Simulation summary

RbNaZnO2 (C2/c) | MACE-MPA-0 (machine-learned potential) | K0: 49 GPa
rhombohedral In6AlAs6P (R3m), (0001) biaxial strain, ε = -2% | HSE06 | perpendicular strain ε⊥ along the (0001) normal: 1.179 %
orthorhombic TiRu6Al (Pmm2) | PET-OMat-S (machine-learned potential) (remark: without LO-TO splitting) | ω_max(Γ): 321 cm⁻¹
orthorhombic RbKMg2BiSb (Aem2) | r²SCAN (remark: doubtful) | hole effective mass (harmonic mean over directions): 0.489 m_e
cubic PtSTe (F-43m) | AM05 | average volume per atom: 25 Å^3/atom
WRuCo (P63/mmc) | PET-OMat-S (machine-learned potential) | C44: 111.8 GPa | νH: 0.284 | vL (polycrystal): 5.781 km/s | transverse acoustic velocity vT in polycrystalline form: 3.174 km/s | θD^el: 444.2 K
La4Ag2PbGa (R-3m), +2.4% uniaxial strain along [11-20] | MACE-MPA-0 (machine-learned potential) | average volume per atom: 29 Å^3/atom
trigonal NiCu (P3m1), 4 GPa | PBEsol | (V − V0)/V0: -1.957 %
trigonal ZnHgS2 (P3m1), 2 GPa | PBEsol | calculated direct band gap: 0.438 eV
W3Ti2Si2C7 (R3m), at 1.5 GPa | r²SCAN | average volume per atom: 12 Å^3/atom
rhombohedral SrMgS2O8 (R-3) | r2SCAN+rVV10 (remark: doubtful: it includes the strain energy of another functional's geometry) | ΔHf: -2.4 eV atom⁻¹
tetragonal BaPbTa2O6 (P4/mmm), +2% biaxial strain in (001), no Poisson relaxation | r²SCAN | density of electronic states g(E) within roughly 0.2 eV on either side of the Fermi level: 0.358 states/eV per atom | E(ε) − E(0): 14.77 meV atom⁻¹ | mean in-plane stress (negative in compression): 8.604 GPa
monoclinic Ca2Pd2GaSn3 (Cm), 0.5 GPa | HSE12s | average volume per atom: 22 Å^3/atom
orthorhombic CS2 (carbon bisulfide) (Pbcn), 6 GPa | GW (G₀W₀@PBEsol) | calculated band gap Eg: 3.1 eV
tetragonal Cs2RbTaOF5 (I4mm) | SCAN+rVV10 (remark: doubtful: a missing or small moment may come from starting with too little spin, or none) | calculated band gap Eg: 0.0 eV
monoclinic MoSe2 (molybdenum(IV) selenide) (C2/m), +2.25% biaxial strain in (100), no Poisson relaxation | HSE06 | calculated band gap Eg: 0.0 eV; vs experiment: unstrained MoSe2 (2H, P63/mmc): band gap = 1.1 eV (bulk, indirect)
cubic VPt (Pm-3m), in the TiPt lattice | r²SCAN | magnetization M: 1.4 Bohr magnetons per atom
rhombohedral Pb5Hf3Ti2O15 (R3m), 15 GPa | HSE06 | calculated direct band gap: 3.751 eV
orthorhombic SrSnO3 (strontium tin oxide) (Imma), (100) biaxial strain, ε = +2% | rigid-ion Morse (force field) | average volume per atom: 14 Å^3/atom; vs experiment: unstrained SrSnO3 (Pnma): volume = 13.07 Å³/atom (diffraction)
tetragonal Na2Fe2OSe2 (I4/mmm), up-down-up-down spin configuration | LDA | maximum spin magnetic moment on a single atom: 2.244 Bohr magnetons; vs experiment: Na2Fe2OSe2 (I4/mmm): ordered moment = 3 μB (powder, for Fe, 57Fe Mössbauer hyperfine field extrapolated to 0 K)
tetragonal HfNi2Si2 (I4/mmm), uniaxial strain ε = +1% along [110] | SG4 | average volume per atom: 13 Å^3/atom
tetragonal Sc5HfMn4 (P4/mmm) | optB86b-vdW+SOC | density of electronic states g(E) within roughly 0.2 eV on either side of the Fermi level: 1.796 states/eV per atom | maximum spin magnetic moment on a single atom: 3.160 Bohr magnetons | magnitude of the largest atomic orbital magnetic moment: 0.025 Bohr magnetons
ErAuAg4 (F-43m) | PBEsol (remark: not the ground state; doubtful) | mass per unit volume: 11.72 g/cm^3
cubic K3MoTe4 (I-43m) | WC | calculated band gap Eg: 0.0 eV
cubic AgBC4N4 (silver tetracyanoborate) (P-43m), (001) biaxial strain, ε = +1.6% | HSE06 | mass per unit volume: 1.907 g/cm^3 | mean nearest-neighbour (NN) spacing: 1.307 Å | smallest first-neighbour distance of nitrogen: 1.151 Å | maximum first-shell bond length around nitrogen: 1.151 Å | perpendicular strain ε⊥ along the (001) normal: -2.849 %; vs experiment: unstrained AgBC4N4 (cubic, P-43m): density = 1.964 g/cm³ (X-ray density)
cubic K3AlF6 (tripotassium hexafluoroaluminate) (Fm-3m), +2% biaxial strain in (001), no Poisson relaxation | HSE06 | mean nearest-neighbour (NN) spacing: 2.145 Å | smallest first-neighbour distance of fluorine: 1.810 Å | maximum first-shell bond length around fluorine: 1.828 Å
tetragonal La2LuScGa4 (P4/mmm) | PET-OMAD-S (machine-learned potential) | average volume per atom: 22 Å^3/atom
orthorhombic ZrMoSi (Pnma), (100) biaxial strain, ε = +1% | PET-OMat-S (machine-learned potential) | E(ε) − E(0): 3.339 meV atom⁻¹ | mean in-plane stress (negative in compression): 3.043 GPa
orthorhombic Ru6Rh6CuNi3 (Fmm2) | SevenNet-l3i5 (machine-learned potential) | ΔHf: 0.1 eV atom⁻¹
Ti8SnGeN4O2 (Imm2), -3.6% biaxial strain in the (001) plane | r²SCAN | average volume per atom: 11 Å^3/atom
Ti4N3 (I4/mmm) | rev-vdW-DF2 | average volume per atom: 11 Å^3/atom
monoclinic Zn2HfZrN4 (P2/m) | HISS+SOC | average volume per atom: 11 Å^3/atom